CaPtAl (Pnma): calculated and measured properties

Volume
- calculated, r²SCAN: 19.9 Å³/atom
- calculated, PET-OMat-S (machine-learned potential): 20.32 Å³/atom
- calculated, PBEsol: 19.54 Å³/atom
- calculated, PBE: 20.27 Å³/atom
- measured: 19.82 Å³/atom (293 K, diffraction)